GaAlNP [R3m], P = 2.5 GPa
functional: PBEsol+D3(BJ)
lowest zone-center optical phonon frequency (negative if imaginary): 107.9 1/cm

niobium selenide (NbSe2), 2D slab
functional: GFN1-xTB (tight binding)
electronic density of states near the Fermi level (within about 0.2 eV): 1.599 states/eV per atom
average in-plane Young's modulus of the sheet: 3.55 N/m

Cd3SeTe2 [Imm2]
functional: DFT-PBE
crystal density: 5.467 g/cm³
avg. NN distance rNN: 2.750 Å
lattice parameter a: 4.587 Å
length of lattice vector b: 13.75 Å
lattice parameter c: 6.465 Å
⟨dNN⟩ (Cd site, 4-fold coordination): 2.807 Å

zirconium beryllium silicide (ZrBeSi) [P63/mmc], biaxially strained by +1.5% in the (10-10) plane
functional: DFT-r2SCAN
average volume per atom: 14.9 Å3/atom

Pt3S2Se4 [P-3m1]
functional: rev-vdW-DF2
remark: doubtful: it includes the strain energy of another functional's geometry
enthalpy of formation: -0.38 eV per atom

Rb-Au-Al compound RbAu4Al6 [P-6m2]
functional: DFT-r2SCAN
crystal density: 8.381 g/cm³
avg. NN distance rNN: 2.708 Å
lattice parameter a: 7.566 Å
lattice parameter c: 4.137 Å
average distance from the Al site to the atoms in its nearest-neighbour shell: 2.835 Å

tantalum oxide (Ta2O5) [Cm], +4.5% uniaxial deformation along [001]
functional: HSE06@PBE
calculated electronic band gap: 4.80 eV
experiment: Ta2O5 (phase not stated): band gap = 4.0 eV (n-type)

HfSiZr2O8 [I-42m], in the HfTiZr2O8 lattice
functional: DFT-PBE
calculated electronic band gap: 3.89 eV

ordered Ga1.5Al0.5O3 [R3], biaxially strained by -1% in the (0001) plane
functional: DFT (LDA)
average volume per atom: 9.1 Å3/atom

Hg3SnS2Te2 [P4/mmm]
functional: PET-OMat-S (machine-learned potential)
lowest zone-center optical phonon frequency (negative if imaginary): -122.6 1/cm

Ni-Co compound NiCo3 [Pm-3m]
functional: MEAM (force field)
longitudinal wave velocity of the polycrystalline aggregate: 6.204 km/s
polycrystalline shear wave velocity: 3.328 km/s
elastic-constant Debye temperature TD: 497.5 K

potassium zinc telluride (K6ZnTe4) [P63mc]
functional: RPBE+D3(BJ)
conduction-band effective mass: 0.29 m_e

scandium yttrium aluminum nitride (Sc3Y2Al3N8) [Cm]
functional: DFT-PBE
conduction-band effective mass: 0.46 m_e

cesium rubidium yttrium fluoride (Cs2RbYF6) [Fm-3m]
functional: rev-vdW-DF2
conduction-band effective mass: 0.46 m_e

lanthanum manganese iron oxide (La2MnFeO6) [Fm-3m]
functional: DFT (LDA)
net magnetization: 0.70 μB/atom

tantalum phosphide (TaP) [P-6m2]
functional: WC
electronic density of states near the Fermi level (within about 0.2 eV): 0.148 states/eV per atom
avg. Fermi velocity vF: 4.145 10⁵ m/s

Cs4Fe2S5 [Cm]
functional: DFT-HSE06
remark: not the ground state
net magnetization: 0.73 μB/atom

Mn-Sn-Bi compound MnSnBi [Fmmm]
functional: DFT (LDA)
lowest zone-center optical phonon frequency (negative if imaginary): 73.82 1/cm

Ni2PI [Cm], biaxially strained by +1.2% in the (001) plane
functional: DFT-PBE
electronic density of states near the Fermi level (within about 0.2 eV): 0.673 states/eV per atom
E_strained − E_unstrained: 2.793 meV/atom
mean in-plane stress σ∥ (positive = tensile): 2.045 GPa

GeZr3O8 [Pmm2]
functional: DFT-PBE
enthalpy of formation: -2.84 eV per atom

Mn5Co4Pd [P4/m]
functional: MACE-MPA-0 (machine-learned potential)
lowest zone-center optical phonon frequency (negative if imaginary): 112.1 1/cm

PtPdTeSe3 [Pc], +2% biaxial strain in the (001) plane
functional: rev-vdW-DF2
longest Te bond length in the first coordination shell: 2.639 Å
out-of-plane strain ε⊥ for the (001) orientation: -0.737 %

Mo-Ag compound MoAg [Pm-3m]
functional: RPBE
electronic density of states near the Fermi level (within about 0.2 eV): 1.444 states/eV per atom
avg. Fermi velocity vF: 3.773 10⁵ m/s

SiTi [I-4m2], in the SiSn lattice
functional: DFT (LDA)
electronic density of states near the Fermi level (within about 0.2 eV): 0.517 states/eV per atom
avg. Fermi velocity vF: 3.168 10⁵ m/s

hafnium boride (HfB2) [P6/mmm], P = 16 GPa
functional: MS2
average volume per atom: 9.2 Å3/atom
experiment: HfB2 (P6/mmm) at ambient pressure: volume = 9.90 Å³/atom (diffraction)

CdZnS2 [P-4m2], at 4.5 GPa
functional: DFT-PBEsol
average volume per atom: 20.7 Å3/atom

magnesium platinum oxide (MgPtO2) [R-3m], +3% uniaxial deformation along [11-20]
functional: SevenNet-0 (machine-learned potential)
E_strained − E_unstrained: 1.181 meV/atom
uniaxial tensile stress (negative in compression): 0.977 GPa

Ag2PbAsI [P3m1], +1.5% biaxial strain in the (0001) plane
functional: SCAN
E_strained − E_unstrained: 1.975 meV/atom
mean in-plane stress σ∥ (positive = tensile): 0.841 GPa

Sr-Ga-Sn compound SrGaSn [P63/mmc]
functional: MACE-MPA-0 (machine-learned potential)
average volume per atom: 28.4 Å3/atom
experiment: volume = 27.91 Å³/atom (diffraction)

Al2PBr [P4/mmm]
functional: DFT-PBEsol
enthalpy of formation: 0.07 eV per atom

tantalum gallium phosphide (TaGaP) [P-62m]
functional: DFT-PBEsol
lattice parameter a: 6.908 Å
lattice parameter c: 3.342 Å
crystal density: 10.16 g/cm³
avg. NN distance rNN: 2.583 Å

Cu3SSe2 [P4/nmm]
functional: rev-vdW-DF2
crystal density: 5.786 g/cm³
avg. NN distance rNN: 2.369 Å
lattice parameter a: 3.732 Å
lattice parameter c: 15.69 Å
⟨dNN⟩ (Cu site, 8-fold coordination): 2.517 Å